Benchmark for Pr2NiMnO6 (P21/c)

### Highest zone-center phonon (calculated without LO-TO splitting)
| source | value | notes |
|---|---|---|
| r²SCAN+U | 653 cm⁻¹ | calculated |
| expt. | 657 cm⁻¹ | Raman |

### Static dielectric constant
| source | value | notes |
|---|---|---|
| r²SCAN+U, with HSE06's ε∞ | 18.6 | calculated |
| expt. | 23 | dielectric measurement without dispersion |